Calculated properties

At the WC level, wurtzite cadmium telluride in P63mc (+0.8% biaxial strain in the (0001) plane) shows a volume of 35 Å3/atom. In the lab, unstrained CdTe (F-43m) shows a volume of 34.01 Å³/atom (diffraction).